Q: What does EAM (force field) give for Fe7CoPtNi5 intermetallic in P4mm?
A: The mean atomic volume is 11.5 Å^3/atom.

Task: estimate the GGA-PBE result for V3Mn2Ga6 intermetallic in Pmmn.
Answer: mean atomic volume 14.4 Å^3/atom

Task: estimate the PET-OMat-S (machine-learned potential) result for the copper manganese chloride CuMnCl4 in Cmmm (remark: doubtful: it relaxed to a cell whose proportions differ from the given one's by over 8%).
Answer: mean atomic volume 23.7 Å^3/atom

Task: estimate the GGA-PBEsol result for ordered Zr0.5Ti0.5Sn in Pmn2_1 (-2.25% equibiaxial strain in (010)).
Answer: mean atomic volume 20.7 Å^3/atom

Task: estimate the GGA-PBEsol result for NiSe in Fm-3m (+0.5% biaxial strain in the (001) plane).
Answer: mean atomic volume 14.8 Å^3/atom
Measurements on unstrained NiSe (P63/mmc) find a volume of 15.51 Å³/atom (diffraction).

Q: What does EAM (force field) give for Co4Cu3Al7 intermetallic in P3m1 (-0.8% axial strain in the [11-20] direction) (remark: doubtful: it relaxed to a cell whose proportions differ from the given one's by over 8%)?
A: The mean atomic volume is 13.9 Å^3/atom.

Q: What does GGA-PBE give for the scandium gallium aluminum nitride ScGaAl2N4 in Cm (at 5 GPa)?
A: The mean atomic volume is 11.6 Å^3/atom.

Q: What does r²SCAN give for GeSb in Fm-3m (+2% equibiaxial strain in (001))?
A: The mean atomic volume is 24.9 Å^3/atom.

Task: estimate the GGA-PBE result for PrCr4Al8 intermetallic in I4/mmm.
Answer: mean atomic volume 15.9 Å^3/atom

Q: What does rSCAN give for the nickel silicide Ni7Si4 in P-6m2?
A: The mean atomic volume is 11.2 Å^3/atom.

Task: estimate the MACE-MPA-0 (machine-learned potential) result for GaSrGeH in P3m1.
Answer: mean atomic volume 19.2 Å^3/atom

Task: estimate the MACE-MPA-0 (machine-learned potential) result for B2NP in P3m1 (+0.5% axial strain in the [1-100] direction).
Answer: mean atomic volume 9.1 Å^3/atom

Task: estimate the optB88-vdW result for GeSb2S4 in R3m.
Answer: mean atomic volume 24.3 Å^3/atom

Q: What does AM05 give for KMoO4 in I41/a?
A: The mean atomic volume is 16.7 Å^3/atom.

Task: estimate the GGA-PBEsol result for cubic perovskite SrCsF3 (remark: doubtful).
Answer: mean atomic volume 21.3 Å^3/atom

Task: estimate the GGA-PBE result for PdCuSn8 intermetallic in C222.
Answer: mean atomic volume 25.4 Å^3/atom

Q: What does GGA-PBEsol give for Ce2BeAs2Te in P-6m2 (at 1.5 GPa)?
A: The mean atomic volume is 29.8 Å^3/atom.

Q: What does PET-MAD-S 1.6+D3(BJ) (machine-learned potential) give for Ga3AlO6 in Cm (+0.8% uniaxial strain along [010])?
A: The mean atomic volume is 10.1 Å^3/atom.

Q: What does MACE-MPA-0 (machine-learned potential) give for the lithium scandium oxide LiScO2 in R-3m?
A: The mean atomic volume is 10.4 Å^3/atom.

Task: estimate the LDA result for GeBi2Te4 in R3m.
Answer: mean atomic volume 31.0 Å^3/atom
Experiment gives GeBi2Te4 (R-3m) a volume of 29.61 Å³/atom (diffraction).

Task: estimate the GGA-PBEsol result for the tin platinum sulfide Sn3PtS8 in R-3m (-0.8% equibiaxial strain in (0001)).
Answer: mean atomic volume 22.2 Å^3/atom

Q: What does r²SCAN give for pyrite-type Bi2Pt in Pa-3?
A: The mean atomic volume is 25.9 Å^3/atom.
Experiment gives it a volume of 25.08 Å³/atom (diffraction).

Q: What does LDA give for ordered CdS0.5Se0.5 in P4/nmm?
A: The mean atomic volume is 20.7 Å^3/atom.

Q: What does PBE+D3 give for Li3Mg intermetallic in Fm-3m?
A: The mean atomic volume is 19.8 Å^3/atom.

Task: estimate the r²SCAN result for RuNiCu3 in I4mm (-1.6% biaxial strain in the (110) plane).
Answer: mean atomic volume 11.6 Å^3/atom

Q: What does GGA-PBE give for ZnIn2Se4 in I-4 (-1% biaxial strain in the (001) plane)?
A: The mean atomic volume is 28.1 Å^3/atom.
Measurements on unstrained ZnIn2Se4 (I-4) find a volume of 26.60 Å³/atom (diffraction).

Q: What does r²SCAN give for the strontium zirconium tin oxide Sr3ZrSn2O9 in Pmm2 (remark: doubtful)?
A: The mean atomic volume is 13.7 Å^3/atom.

Q: What does GGA-PBE give for the platinum cadmium tin antimonide Pt3Cd3SnSb in Pm (+1% equibiaxial strain in (100))?
A: The mean atomic volume is 21.5 Å^3/atom.

Task: estimate the GGA-PBE result for AlIn3P3As in R3m.
Answer: mean atomic volume 25.6 Å^3/atom

Task: estimate the PBE+D3(BJ) result for MoWS3Se in P3m1 (-1.5% equibiaxial strain in (0001)).
Answer: mean atomic volume 17.4 Å^3/atom

Q: What does PET-OMAD-S (machine-learned potential) give for ilmenite-type TiCdO3?
A: The mean atomic volume is 11.7 Å^3/atom.
As measured, TiCdO3 (R-3) has a volume of 11.85 Å³/atom (diffraction).

Q: What does GGA-PBE give for the lead zirconium hafnium oxide Pb2ZrHfO6 in Pmm2?
A: The mean atomic volume is 14.8 Å^3/atom.